DFT results

With r2SCAN+rVV10, we obtain for Pb substituting for Ti in 1T-TiS2 (space group P-3m1) (1 in 9) an a-axis length of 3.468 angstrom, a c-axis lattice parameter of 5.765 angstrom, an average distance from the impurity site to the 6 nearest atoms of 2.629 angstrom and a lattice volume change on a per-atom basis of 3.836 %.
With r²SCAN, we obtain for tetragonal BaLaNiRuO₆ (space group I4̄) an a-axis length of 5.581 angstrom and a c-axis lattice parameter of 8.023 angstrom.
With HSE06+D3, we obtain for the Se_{Sn} defect in 4H-tin(IV) sulfide (space group P6₃mc) (5.56% Se-doped) an a-axis length of 3.642 angstrom, an average distance from the impurity site to the 6 nearest atoms of 2.518 angstrom and a lattice volume change on a per-atom basis of -0.367 %.
Calculations on the Ni_{Au} defect in tetragonal Zr₃Au (space group P4/mmm) (site fraction 1/8) with r²SCAN yield an a-axis length of 3.238 angstrom, a c-axis lattice parameter of 8.150 angstrom, an average distance from the impurity site to the 12 nearest atoms of 3.012 angstrom and a lattice volume change on a per-atom basis of -0.927 %.
Calculations on C substituting for N (next to 1 Hf and 5 Zr) in HfZr3N4 (space group C2/m) (25% C) with r²SCAN yield an a-axis length of 10.80 angstrom, a unit cell dimension b of 3.248 angstrom, a c-axis lattice parameter of 5.643 angstrom, an average distance from the impurity site to the 6 nearest atoms of 2.285 angstrom and a lattice volume change on a per-atom basis of 2.145 %.
Calculations on the Ta_{Nb} defect in trigonal Hf₂NbS₃Te₃ (space group P3m1) (site fraction 1/4) with r2SCAN+D3(BJ) yield an a-axis length of 3.694 angstrom, a c-axis lattice parameter of 19.16 angstrom and a lattice volume change on a per-atom basis of 0.413 %.
Calculations on monoclinic CoPtGe₂ (space group P2₁/m) with r²SCAN yield an a-axis length of 5.360 angstrom, a unit cell dimension b of 3.561 angstrom and a c-axis lattice parameter of 6.115 angstrom.
With r²SCAN, we obtain for NaBaZrNbO6 (space group F-43m) an a-axis length of 8.177 angstrom.
Calculations on the Zn_{Pd} defect (next to 2 Mo and 10 Pd) in orthorhombic MoPd₇ (space group Fmmm) (site fraction 1/28) with r²SCAN yield an a-axis length of 5.517 angstrom, a unit cell dimension b of 5.518 angstrom, a c-axis lattice parameter of 15.62 angstrom, an average distance from the impurity site to the 12 nearest atoms of 2.745 angstrom and a lattice volume change on a per-atom basis of -0.230 %.
Calculations on monoclinic TiSn₂Se₆ (space group C2/m) with r2SCAN+D3(BJ) yield an a-axis length of 13.85 angstrom, a unit cell dimension b of 3.738 angstrom, a c-axis lattice parameter of 9.063 angstrom, a mass density of 5.578 g/cm^3, an average nearest-neighbor distance of 2.635 angstrom and a β angle of the conventional unit cell of 105.5 degrees.
Calculations on cubic Sr₂AgBi (space group Fm3̄m) with r²SCAN yield an a-axis length of 8.030 angstrom, a mass density of 6.312 g/cm^3, an average nearest-neighbor distance of 3.477 angstrom and a shortest nearest-neighbor distance of 3.477 angstrom.
With r²SCAN, we obtain for the Pd_{In} defect in Ni3Sn-type Ti₃In (site fraction 1/6) an a-axis length of 5.848 angstrom, a c-axis lattice parameter of 4.787 angstrom, an average distance from the impurity site to the 12 nearest atoms of 2.898 angstrom and a lattice volume change on a per-atom basis of -1.579 %.
Calculations on the S_{Br} defect in monoclinic H₄CoO₂Br₂ (space group C2/m) (site fraction 1/6) with PBEsol yield an a-axis length of 8.770 angstrom, a unit cell dimension b of 8.249 angstrom, a c-axis lattice parameter of 3.609 angstrom, an average distance from the impurity site to the 2 nearest atoms of 2.103 angstrom and a lattice volume change on a per-atom basis of -5.652 %.
Calculations on D022 NbPd3 (space group I4/mmm) with r²SCAN yield an a-axis length of 3.902 angstrom and a c-axis lattice parameter of 8.021 angstrom. In experiments on it, a = 3.895, c = 7.913 Å (diffraction).
With r²SCAN, we obtain for monoclinic tribarium tungstate (space group C2/m) an a-axis length of 10.53 angstrom, a unit cell dimension b of 6.110 angstrom and a c-axis lattice parameter of 6.317 angstrom.
Calculations on trigonal BaLaZn₂Si₂ (space group P3̄m1) with r²SCAN yield an a-axis length of 4.271 angstrom, a c-axis lattice parameter of 9.346 angstrom, a mass density of 5.210 g/cm^3, an average nearest-neighbor distance of 2.775 angstrom and a shortest nearest-neighbor distance of 2.466 angstrom.
Calculations on orthorhombic TaCr₅ (space group Cmmm) with PBEsol yield an a-axis length of 4.136 angstrom, a unit cell dimension b of 12.23 angstrom, a c-axis lattice parameter of 2.911 angstrom, a mass density of 9.941 g/cm^3, an average nearest-neighbor distance of 2.436 angstrom and an avg. distance from Cr to its 8 NNs of 2.509 angstrom.
With r²SCAN, we obtain for trigonal Cd₅ZnS₃Se₃ (space group P3m1) an a-axis length of 4.183 angstrom and a c-axis lattice parameter of 20.70 angstrom.
Calculations on the Mg_{Ag} defect in 2H-silver nickel oxide (space group P6₃/mmc) (site fraction 1/8) with r²SCAN yield an a-axis length of 2.941 angstrom, a c-axis lattice parameter of 12.10 angstrom, an average distance from the impurity site to the 2 nearest atoms of 1.916 angstrom and a lattice volume change on a per-atom basis of 0.170 %.
Calculations on the Pt_{Sn} defect in ζ′-Au₅Sn (25% Pt-doped) with r²SCAN yield an a-axis length of 5.086 angstrom, a c-axis lattice parameter of 14.53 angstrom, an average distance from the impurity site to the 12 nearest atoms of 2.903 angstrom and a lattice volume change on a per-atom basis of -1.734 %.
With r²SCAN, we obtain for the Ag_{Ru} defect in cubic Nb₆RuAu (space group Pm3̄) (site fraction 1/4) an a-axis length of 5.191 angstrom, an average distance from the impurity site to the 12 nearest atoms of 2.943 angstrom and a lattice volume change on a per-atom basis of 0.732 %.
Calculations on Ti6Al2N (space group P-3m1) with r²SCAN yield an a-axis length of 5.782 angstrom and a c-axis lattice parameter of 4.695 angstrom.
Calculations on orthorhombic Al₂B₃N₅ (space group Imm2) with r²SCAN yield an a-axis length of 2.758 angstrom, a unit cell dimension b of 13.71 angstrom and a c-axis lattice parameter of 4.001 angstrom.
With HSE06, we obtain for the S_{O} defect (site 2 of 2) in rhombohedral La₃BiO₆ (space group R3̄) (site fraction 1/24) an a-axis length of 10.21 angstrom, a c-axis lattice parameter of 12.10 angstrom, an average distance from the impurity site to the 4 nearest atoms of 2.879 angstrom and a lattice volume change on a per-atom basis of 1.185 %.
With r²SCAN, we obtain for tetragonal Y₂IrPd₃Ga₄ (space group P4̄m2) an a-axis length of 4.171 angstrom and a c-axis lattice parameter of 10.43 angstrom.
Calculations on the Ta_{Ti} defect in gamma-TiCu (space group P4/nmm) (site fraction 1/16) with r²SCAN yield an a-axis length of 3.105 angstrom, a c-axis lattice parameter of 5.871 angstrom, an average distance from the impurity site to the 14 nearest atoms of 2.862 angstrom and a lattice volume change on a per-atom basis of 0.325 %.
With r²SCAN, we obtain for the Zn_{Ga} defect (next to 1 In, 1 S and 2 Se) in a sheet of ordered In₀.₂₅Ga₀.₇₅Se₀.₇₅S₀.₂₅ (site fraction 1/12) an a-axis length of 3.801 angstrom, a unit cell dimension b of 6.598 angstrom, a separation of the outermost nuclei along the surface normal of 5.104 angstrom, an average distance from the impurity site to the 4 nearest atoms of 2.474 angstrom and a per-atom area change ΔA/A_0 of 0.870 %.
Calculations on Bi substituting for Sc in rock-salt ScS (space group Fm-3m) (1 in 27) with r²SCAN yield an a-axis length of 5.268 angstrom and a lattice volume change on a per-atom basis of 3.467 %.
Calculations on triclinic ordered In₀.₈Ga₀.₂P₀.₄Sb₀.₆ (space group P1) with r²SCAN yield an a-axis length of 4.389 angstrom, a unit cell dimension b of 6.188 angstrom and a c-axis lattice parameter of 11.62 angstrom.
Calculations on orthorhombic barium zinc oxide (space group Cmcm) with r²SCAN yield an a-axis length of 3.478 angstrom, a unit cell dimension b of 11.99 angstrom and a c-axis lattice parameter of 5.945 angstrom.
With r²SCAN, we obtain for cubic Y₂AuZn (space group Fm3̄m) an a-axis length of 7.153 angstrom.
With r²SCAN, we obtain for the Al_{Si} defect in tetragonal Sc₅SiTe₄ (space group I4/m) (site fraction 1/4) an a-axis length of 9.247 angstrom, a c-axis lattice parameter of 5.792 angstrom, an average distance from the impurity site to the 6 nearest atoms of 2.807 angstrom and a lattice volume change on a per-atom basis of 0.418 %.